A neutral oxygen vacancy defect in ZnMgO2 (P-4m2, tetragonal) (32-site supercell, all Δμ = 0 relative to the elemental phases) was studied in r2SCAN+D4 (remark: doubtful: it includes the strain energy of another functional's geometry), where its formation enthalpy equals 5.3 eV. Within PBE, epsilon-Fe (remark: doubtful) is found to have a cell length a of 2.460 angstrom, a c-axis length of 3.890 angstrom, a mass per unit volume of 9.100 g/cm³, a mean distance to the closest neighbouring atom of 2.408 angstrom and a minimum nearest-neighbour distance of 2.408 angstrom. When Fe (α, bcc, Im-3m) is measured, the density is 7.87 g/cm³ (298 K). Within PBE, the (010) surface plane of Al4P2AsSb (Cm, monoclinic) (film 4.1 angstroms in thickness) is found to have an EA of 3.7 eV. MnCo2Ti (Fm-3m, cubic) was studied in MACE-MPA-0 (machine-learned potential), where its volume equals 13 Å³ per atom. Within MACE-MPA-0 (machine-learned potential), Zn2Cd3MgO6 (Cm, monoclinic) is found to have a vt (polycrystal) of 2.473 km/s and a θD from elastic constants of 361.5 K. Within r²SCAN, the (111) surface of vacancy-ordered double perovskite Cs2TeCl6 (Fm-3m) (18.1 Å film) is found to have a γ_surf of 0.1 J/m^2. The (10-10) surface plane of δ′-NbN (film 10.1 angstroms in thickness) was studied in PBEsol, where its density of states N(E) averaged over approximately EF ± 0.2 eV equals 0.387 states/eV per atom. Nb3VO8 (C222) was studied in PBEsol, where its formation energy equals -2.6 eV atom⁻¹. A neutral indium vacancy defect (site 1 of 3) in In3Sc2YN6 (P3m1, trigonal) (36-atom host supercell) was studied in PBEsol, where its mean outward relaxation of the nearest neighbours around the defect equals 0.158 angstrom and its maximum host-atom displacement equals 0.188 angstrom. Within MACE-MPA-0 (machine-learned potential), aluminum-site indium in alpha-AlAgO2 (sublattice concentration 1/7) is found to have a substitution energy E_sub of 4.2 eV. Within PBEsol, the (11-20) surface plane of Sn3CGe2 (P3m1, trigonal) (film 4.1 angstroms in thickness) is found to have an EA of 4.1 eV. A neutral carbon vacancy defect (site 6 of 6) in TaSiC2 (P3m1, trigonal) (36-atom host supercell) was studied in AM05, where its density of states N(E) averaged over approximately EF ± 0.4 eV equals 0.305 states/eV per atom. Within rev-vdW-DF2, an isolated sheet of Sb2Se2Te (R3m, rhombohedral) (3-layer slab) (remark: doubtful) is found to have an EA of 5.6 eV. Within PBE, a neutral silicon vacancy defect (site 6 of 9) in Si9C (R3m, rhombohedral) (40-atom host supercell) is found to have a density of states N(E) averaged over approximately EF ± 0.4 eV of 0.157 states/eV per atom. An isolated sheet of In2TeSe (P3m1, trigonal) (number of layers: 1) was studied in PBEsol+D3 (remark: doubtful), where its E_vac − E_VBM equals 5.7 eV. A neutral nitrogen vacancy defect (next to 3 Al and 1 Sc) in AlScN2 (P3m1, trigonal) (36-site supercell, all Δμ = 0 relative to the elemental phases) was studied in PET-OMat-S (machine-learned potential), where its formation enthalpy equals 3.8 eV. Pd4Te3S5 (R3) was studied in MACE-MPA-0 (machine-learned potential), where its volume equals 20 Å³ per atom. GaIn3P2As2 (Fmm2, orthorhombic) was studied in PBE+D4, where its volume equals 25 Å³ per atom. Al2CTe (R3m, rhombohedral) was studied in PBE, where its calculated largest energy gap near the Fermi level equals 0.447 eV and its calculated energy gap between occupied and unoccupied states equals 0.000 eV. Within PBEsol, the (11-20) surface plane of Cd5S2SeTe2 (R3m, rhombohedral) (film 8.7 angstroms in thickness) is found to have a mean distance to the closest neighbouring atom of 2.564 angstrom, a slab thickness between the outermost nuclei of 7.567 angstrom and a minimum nearest-neighbour distance of 2.467 angstrom. The (11-20) surface of Cd2SeTe (P3m1) (11.3 Å film) was studied in LAK, where its E_vac − E_VBM equals 5.7 eV. A slab model of the (101) surface of NiMo (approx. thickness: 11 Å, orientation: {111} (parent cubic basis), substitution: Co for outermost Ni) was studied in LDA, where its density of states N(E) averaged over approximately EF ± 0.2 eV equals 1.045 states/eV per atom. Within HSE06@PBE, a slab model of the (110) surface of SiO2 (approximately 12 Å thick) is found to have a calculated Eg of 5.6 eV. Rhodium-site platinum in O3-RhNaO2 (+0.75% (0001) epitaxial strain, dopant fraction 1/7) was studied in r2SCAN+rVV10, where its calculated largest energy gap near the Fermi level equals 1.254 eV and its calculated energy gap between occupied and unoccupied states equals 0.000 eV. In experiments on undoped RhNaO2 (R-3m), the band gap is 1.8 eV (298 K, UV-vis diffuse reflectance). The (10-10) surface plane of CuAl2 (P-3m1, trigonal) (film 7.4 angstroms in thickness) was studied in PBEsol (remark: doubtful), where its density of states N(E) averaged over approximately EF ± 0.2 eV equals 0.313 states/eV per atom. Within r²SCAN, silicon-site magnesium (next to 3 C) in Si3C (R3m, rhombohedral) (sublattice concentration 1/21) is found to have a substitution energy E_sub of -1.4 eV. Within PBE+D3(BJ), an isolated sheet of Ga2TeSe (R3m, rhombohedral) (3-layer slab) (remark: doubtful) is found to have an E_vac − E_VBM of 4.4 eV. Within PBE, the (0001) surface of Sm (R-3m) (6.1 Å film) is found to have a work function Φ of 2.9 eV. In experiments on Sm (rhombohedral, R-3m), the work function is 2.7 eV. Within PBEsol, the (001) surface plane of rock-salt PbSe (film 12.2 angstroms in thickness) is found to have a calculated Eg of 0.8 eV. Measurements on bulk PbSe (Fm-3m) find a band gap of 0.27 eV (powder, diffuse reflectance). The (10-10) surface of AgLiCl2 (R-3m) (6.5 Å film) was studied in PBEsol, where its E_vac − E_VBM equals 5.9 eV. Within PBEsol, P substituting for N (site 2 of 2) in TaMoN2 (P-3m1) (12.5% P) is found to have a density of states N(E) averaged over approximately EF ± 0.4 eV of 0.425 states/eV per atom. Within r²SCAN, β-SbO2 (remark: doubtful: it includes the strain energy of another functional's geometry) is found to have a formation energy of -1.6 eV atom⁻¹. Experimentally, Sb2O4 (phase not stated) has a formation enthalpy of -213 kcal/mol (298 K).